At the PBE level, VP in Fm-3m (remark: doubtful) shows a volume per atom of 14 Å³/atom. As measured, VP (P63/mmc) has a volume of 13.62 Å³/atom (diffraction).

At the r2SCAN level, Sn2GeSi7 in R3m (+3% biaxial strain in the (0001) plane) shows a volume per atom of 24 Å³/atom.

According to PET-OMat-S (machine-learned potential), Bi2InGaO6 in P-6m2 (P = 1.5 GPa) has a volume per atom of 15 Å³/atom.

At the PET-MAD-S 1.6 (machine-learned potential) level, BaHfSi3O9 in P-6c2 (biaxially strained by -0.8% in the (0001) plane) shows a volume per atom of 14 Å³/atom. When unstrained BaHfSi3O9 (P-6c2) is measured, the volume is 14.20 Å³/atom (diffraction).

According to PBEsol, InGaP2 in Cm (P = 1.5 GPa) has a volume per atom of 22 Å³/atom.

At the MACE-MPA-0 (machine-learned potential) level, In4Ga3P2As5 in R3m shows a volume per atom of 26 Å³/atom.

According to PBE, rhombohedral BiAlO3 in R3c (at 2.5 GPa) has a volume per atom of 11 Å³/atom.

At the PBEsol level, SrTiO3 in Amm2 ([001] axis strained uniaxially by -1.5%) (remark: doubtful) shows a volume per atom of 12 Å³/atom. Experimentally, unstrained SrTiO3 (Pm-3m) has a volume of 11.91 Å³/atom (diffraction).